DFT results

| Crystal | Space group | Case | measured | Method | Remark | Result |
|---|---|---|---|---|---|---|
| tetragonal ScTi4Cu | #123 | - | - | r2SCAN meta-GGA | - | room-temperature resistivity 63 μΩ-cm |
| V3Zn6Al2Ga | C2/m | at 4 GPa | - | r2SCAN meta-GGA | - | unit-cell parameter a 9.303 Å; cell parameter along the b axis 5.275 Å; c-axis length 6.523 Å; ρ 6.940 g/cm³; mean NN distance 2.631 Å; minimum distance from Ga to its nearest neighbors 2.626 Å |
| tetragonal CaTiPd2 | #123 | - | - | DFT-LDA | - | calculated bandgap energy 0.0 eV |
| tetragonal Cs4Li4PoTe3 | #107 | - | - | r2SCAN+rVV10 | - | ΔE_f -1.2 eV/atom |
| tetragonal MnCoZn4 | #123 | - | - | r2SCAN meta-GGA | - | magnetic moment per atom 0.9 μB/atom |
| trigonal Ta4NbTiC3 | #156 | - | - | HISS | doubtful: the k-mesh, or the interpolation on it, may be too coarse | density of states within about 0.2 eV of the Fermi energy 0.337 states/eV per atom |
| monoclinic CdHg2ZnTe3S | #8 | - | - | MACE-MPA-0 (machine-learned potential) | - | cell volume per atom 32 Å³ per atom |
| orthorhombic AuPt3 | #47 | - | - | HSE06 hybrid DFT | doubtful: it includes the strain energy of another functional's geometry | ΔE_f 0.0 eV/atom |
| tetragonal HfRu2Ti | #123 | on the lattice of HfRu2In | - | r2SCAN meta-GGA | - | calculated bandgap energy 0.0 eV |
| Hg3Ag | Cmmm | - | - | SOGGA | without LO-TO splitting | highest-frequency Γ mode without LO–TO splitting 133 cm^-1 |
| cubic Na2LiSb | #216 | - | - | GGA-PBEsol | - | directionally averaged hole effective mass (harmonic mean) 0.223 m_e; Voigt–Reuss–Hill shear modulus 14.22 GPa; aggregate Young's modulus Y (VRH) 36.14 GPa; elastic stiffness c11 36.37 GPa; elastic stiffness c12 21.26 GPa |
| hexagonal Au2Ga | #194 | - | - | MS-B86bl | - | ΔE_f -0.2 eV/atom |
| tetragonal Ti2ZrVGe2 | #115 | - | - | PET-OMat-S (machine-learned potential) | without LO-TO splitting | highest-frequency Γ mode without LO–TO splitting 318 cm^-1 |
| Al2HfN2 | C2/m | - | - | rev-vdW-DF2 | - | density of states within about 0.4 eV of the Fermi energy 0.290 states/eV per atom |
| hexagonal AgCuS | #194 | - | - | GGA-PBEsol | without LO-TO splitting | highest-frequency Γ mode without LO–TO splitting 240 cm^-1 |
| tetragonal Ba2SiO4 | #139 | - | Ba2SiO4 (orthorhombic, Pnma): formation enthalpy -2272.3 kJ/mol (298 K) | TM | - | ΔE_f -2.9 eV/atom |
| orthorhombic TiMoGe2Si2 | #38 | - | - | rev-vdW-DF2 | - | density of states within about 0.2 eV of the Fermi energy 0.443 states/eV per atom |
| tetragonal CaRhNiGe2 | #119 | on the lattice of CaRhNiSi2 | - | SevenNet-l3i5 (machine-learned potential) | without LO-TO splitting | highest-frequency Γ mode without LO–TO splitting 276 cm^-1 |
| monoclinic Li2CdGeSe2Te2 | #5 | - | - | B3PW91 | - | calculated smallest direct gap 2.260 eV |
| TiAl5Mo3Ni3 | Cmm2 | - | - | HISS | - | cell volume per atom 13 Å³ per atom |
| epsilon-InSe | #187 | -3% uniaxial strain along [0001] | - | rev-vdW-DF2 | - | E_strained − E_unstrained 2.517 meV/atom; σ_uniaxial (tensile > 0) -0.900 GPa |
| In2BiSbS2 | Cm | - | - | HSE06+D3(BJ) | - | cell volume per atom 27 Å³ per atom |
| orthorhombic Cd6STe5 | #21 | - | - | HSE06 hybrid DFT | - | calculated bandgap energy 1.5 eV |
| D022-Mn3Ga | - | +2% uniaxial strain along [001] | unstrained Mn3Ga (I4/mmm): ordered moment 2 μB (powder, for Mn, neutron diffraction) | optB88-vdW | - | density of states within about 0.2 eV of the Fermi energy 0.786 states/eV per atom; average v_F 2.856 10⁵ m/s; electron spin polarization in an energy window around E_F -55.98 %; maximum local spin moment 2.952 μB |
| tetragonal HfZr2Pd | #123 | - | - | HSE06 hybrid DFT | - | cell volume per atom 21 Å³ per atom |
| tetragonal Pd7In | #139 | +2% uniaxial strain along [100] | - | GFN1-xTB (tight binding) | - | E_strained − E_unstrained 1.082 meV/atom; σ_uniaxial (tensile > 0) 0.915 GPa |
| GaAl3SbAs3 | R3m | -3.6% uniaxial strain along [1-100], other dimensions held | - | M08-HX | - | calculated smallest direct gap 3.732 eV |
| cubic In3AlSb4 | #215 | - | - | PET-OMat-S+D3(BJ) (machine-learned potential) | - | κ_l,avg (300 K) 9.137 W/m-K; directionally averaged lattice thermal conductivity at room temperature without isotope scattering 9.184 W/m-K |
| monoclinic AgSn | #11 | - | - | optPBE-vdW | - | ΔE_f 0.0 eV/atom |
| W2Nb2CN3 | Amm2 | on the lattice of Ta2Nb2CN3 | - | GGA-PBEsol | - | room-temperature resistivity 18 μΩ-cm |
| Mg2Hg2S3Se | R3m | - | - | r2SCAN+rVV10 | - | ΔE_f -0.9 eV/atom |
| rhombohedral Pb3SnSe4 | #166 | - | - | TPSSh | - | calculated smallest direct gap 0.482 eV |